Computed values

Compound  Space group  Case  Functional  Result  lab value
ScZrP₂  #194  spin-orbit: if heavy  phonons alone in r²SCAN, at 300 K  phonon-limited electrical resistivity at 300 K (r2SCAN, including any spin-orbit correction) 39.61 μΩ-cm; electronic mean free path ℓ at T = 300 K 6.7 nm  -
Zr3O4  P-4m2  -  anisotropic Eliashberg theory in r²SCAN  superconducting transition temperature from anisotropic Eliashberg theory with the r2SCAN functional 2.2 K  -
YTa₆O₁₂  #44  -  r²SCAN, from the optical spectrum  Drude plasma energy ħω_p 2.02 eV  -
TlAuGeTe₃  #97  -  DFT (r2SCAN)  mass per unit volume 7.11 g/cm3; signed distance to the hull of all other phases (positive above) 6 meV atom⁻¹; atomization energy per atom 2.87 eV atom⁻¹  -
W2SeS3  P-6m2  -  r²SCAN+D4  magnetic moment 0.00 μB per atom  -
Mg₂ZnN₂  #194  temperature: 300, grain: 20  DFT (r2SCAN)  lattice contribution to the c-axis thermal conductivity at 300 K from Boltzmann transport theory at the r2SCAN level 11.31 W m-1 K-1  -
CdIn2Sn  P4/mmm  -  DFT (r2SCAN)  rms electron velocity at the Fermi level 13.74 10⁵ m/s; ħω_p,a 9.21 eV; ωp,b 9.21 eV; ħω_p,c 9.51 eV  -
Hf₃ZrBe₂Ge₂Te₂  #187  -  r²SCAN+rVV10  mass per unit volume 9.55 g/cm3; signed distance to the hull of all other phases (positive above) 23 meV atom⁻¹; atomization energy per atom 5.45 eV atom⁻¹; density of states at the Fermi level 0.11 per eV per atom  -
antipolar orthorhombic zirconium(IV) oxide  -  -  DFT (r2SCAN)  modulus of rigidity 95 GPa; Young's modulus 247 GPa  ZrO2 (P21/c): Young's modulus 244 GPa (powder, compiled measurements extrapolated to zero porosity); ZrO2 (monoclinic, P21/c): shear modulus 96.5 GPa
Ca₂Se₇O₁₆  #1  temperature: 300  DFT (r2SCAN)  lattice contribution to the c-axis thermal conductivity at 300 K from Boltzmann transport theory at the r2SCAN level 0.67 W m-1 K-1  -
CdAsP(110) slab  #24  -  DFT (r2SCAN)  surface energy per unit area 0.70 J m-2  -
ZnAl₂As₂Te  #31  -  MPB, on r²SCAN with the gap of HSE06  minimum pitch between two waveguides at 633 nm 531 nm  -
RbK₃Ta₄O₁₂  #229  -  a fit to the RPA's screening (on r²SCAN's bands)  reciprocal screening length 1.40 Å⁻¹  -
InAl₂S₄  #227  -  DFT (r2SCAN)  minimum plasma energy over polarizations 3.45 eV; intermediate principal plasma energy normalized to the largest 1; solar absorptance of a flat surface 65 %; daylight transmittance at a film thickness of 10 nm 87 %; plasmonic quality factor −ε1/ε2 at 633 nm 0.00; optical reflectivity at a wavelength of 633 nm 9 %  -
ZnIn2TeS3  P2/m  -  r²SCAN+rVV10  computed smallest direct band-gap energy Eg,dir 1.27 eV  -
Li₃BaB₆C₆  #162  -  a learned potential, on a structure that the potential relaxed and DFT didn't  V_MLIP (MLIP-relaxed geometry, not DFT-relaxed) 10.33 Å3/atom; MLFF formation energy E_form of the MLFF-optimised structure without DFT re-optimisation -0.335 eV atom⁻¹; MLIP energy above competing phases (MLIP-relaxed structure, no DFT relaxation) 84 meV atom⁻¹  -